DFT results

D03 triiron silicide was studied in TM, where its net magnetization equals 1.2 Bohr magnetons per atom. In the lab, it shows a saturation moment per atom of 1.27 μB (D0_3, 6.5 K, bulk, prepared at 800 C). Within DFT-r2SCAN, Br at the S position in SnSSe (space group F-43m) (1 out of 16) (remark: doubtful) is found to have a ΔE_sub of -0.4 eV. Within DFT-r2SCAN, Li at the Ge position in L12 Ni3Ge (1 out of 8) is found to have a ΔE_sub of 1.2 eV. The (100) surface of barium gold zinc silicide BaAuZn2Si (space group I4mm) (8.8-Å-thick slab) was studied in DFT-r2SCAN, where its surface formation energy equals 0.8 J m-2. Zn at the Mo position in ε-molybdenum(VI) oxide (25% Zn substitution) was studied in PBEsol+U, where its calculated largest gap near E_F equals 1.212 eV and its calculated energy separation between the highest filled and lowest empty states equals 0.328 eV. Measurements on undoped MoO3 (orthorhombic layered, Pnma) find a band gap of 3.0 eV. Within DFT-PBEsol, the (10-10) surface of iron cobalt silicide FeCoSi (space group P-62m) (10.1-Å-thick slab) is found to have a work function φ of 4.7 eV. Within vdW-DF2, the (100) surface of MnFe2GeN (space group I4/mcm) (7.7-Å-thick slab) (remark: not the ground state) is found to have a net magnetization of 0.5 Bohr magnetons per atom. Within revTPSS, the strontium calcium iodide Sr2CaI6 (space group C2/m) is found to have a calculated minimum direct band gap of 4.023 eV. chrome carbide (space group Cmcm) was studied in AM05, where its N(E) within ~0.4 eV of E_F equals 0.784 states/eV per atom. TaNiAl6 (space group C2) was studied in DFT-r2SCAN, where its density ρ equals 5.597 g/cm^3, its average nearest-neighbor distance ⟨d_NN⟩ equals 2.638 angstrom, its a-axis lattice constant equals 8.879 angstrom, its cell length b equals 11.79 angstrom, its c-axis lattice parameter equals 7.531 angstrom and its angle between the a and c axes of the conventional cell equals 115.0 °. A neutral In vacancy in La10In3Sb3 (space group P-62m) (32-atom cell, from the pure elements) was studied in DFT-HSE06 (remark: doubtful: it includes the strain energy of another functional's geometry), where its ΔE_f equals 2.0 eV. Within r2SCAN+D4, La4Ag2O (space group I4/mmm) is found to have a N(E) within ~0.2 eV of E_F of 0.815 states/eV per atom. Within DFT-PBEsol, Y2Co3Rh intermetallic (space group R-3m) (remark: not the ground state) is found to have an incompressibility of 115 GPa. GaIn5Te4Se2 (space group P3m1) was studied in HISS, where its N(E) within ~0.4 eV of E_F equals 0.355 states/eV per atom. The (001) surface of cesium silver bromide CsAgBr2 (space group P4/nmm) (10.1-Å-thick slab) was studied in DFT-r2SCAN, where its electron affinity χ equals 2.8 eV. The (11-20) surface of magnesium lanthanum copper phosphide MgLaCuP2 (space group P3m1) (6.2-Å-thick slab) was studied in DFT-PBEsol, where its surface formation energy equals 1.1 J m-2. Cl at the S position in lautite (CuAsS) (1 out of 8) was studied in DFT-PBEsol, where its N(E) within ~0.4 eV of E_F equals 0.205 states/eV per atom. Within DFT-PBEsol, Ti2Nb2MoNi intermetallic (space group P4mm) is found to have an atomic volume of 15 Å³ per atom. Within DFT-r2SCAN, a (110) slab of V3W6Cr2 intermetallic (film thickness ~8 Å, plane indexed on the ordered lattice, Fe replacing the outermost Cr atoms) (remark: doubtful) is found to have a work function φ of 4.6 eV. the vanadium nickel silicide V2NiSi2 (space group C2/m) was studied in optB86b-vdW, where its N(E) within ~0.4 eV of E_F equals 0.666 states/eV per atom. Within DFT-PBEsol, the potassium sodium bismuth antimonide K6Na6BiSb3 (space group Cm) is found to have an atomic volume of 35 Å³ per atom. Within r2SCAN+D4, Se at the Br position (site 2 of 2) in francium gold bromide Fr5AuBr4 (space group Fmmm) (1 out of 12) (remark: doubtful: it includes the strain energy of another functional's geometry) is found to have a ΔE_sub of 3.1 eV. Within DFT-r2SCAN, neutral Se on the Pt site (site 1 of 4) in Pt4TiS3Se7 (space group P3m1) (simulation box of 45 atoms) (remark: doubtful: the average over energy may be far from the value at the Fermi level itself, and can even change the other way) is found to have a N(E) within ~0.4 eV of E_F of 0.202 states/eV per atom. BeTe (space group F-43m) was studied in DFT-r2SCAN, where its incompressibility equals 59 GPa. In experiments on it, the bulk modulus is 66.8 GPa (zinc blende (B3), powder, 300 K). Within HISS, a (100) slab of RhCo2Pt intermetallic (film thickness ~7 Å) (remark: doubtful) is found to have a work function φ of 4.5 eV. Within HSE06+D3(BJ), Sb at the Te position (site 2 of 4) in ZrHf4Se6Te4 (space group P3m1) (1 out of 12) is found to have a N(E) within ~0.4 eV of E_F of 0.118 states/eV per atom. As at the Sn position in Mn3Sn intermetallic (space group P6_3/mmc) (1 out of 6) was studied in DFT-PBEsol, where its N(E) within ~0.4 eV of E_F equals 1.158 states/eV per atom, its degree of spin polarisation around E_F equals 31.44 %, its net spin magnetic moment per cell equals 29.42 μ_B and its largest atomic spin magnetic moment equals 1.721 μ_B. Within DFT (LDA), a neutral Ge vacancy in Ti4Si3Ge (space group P2/m) (32-atom cell, from the pure elements) (remark: doubtful: it includes the strain energy of another functional's geometry) is found to have a ΔE_f of 2.5 eV. Within r2SCAN+D3(BJ), the (100) surface of cadmium mercury oxide Cd4HgO5 (space group C2/m) (19.3-Å-thick slab) is found to have a surface formation energy of 1.8 J m-2. Within DFT-PBEsol, Cd4Ba2Li4SiGe3 (space group Cm) is found to have a N(E) within ~0.4 eV of E_F of 0.265 states/eV per atom and an energy of mixing ΔE_mix (reference states: Li2BaCd2Ge2 and Li2BaCd2Si2, both in space group R-3m) of 0.464 meV/atom. A 2D sheet of W5S7Se3 (space group Cm) (2-layer) was studied in rVV10, where its energy of cleavage equals 0.5 J m-2. the vanadium ruthenium gallium silicide V2Ru4GaSi (space group P4_2/mmc) was studied in MS2 (remark: doubtful: it includes the strain energy of another functional's geometry), where its formation energy equals -0.5 eV atom⁻¹.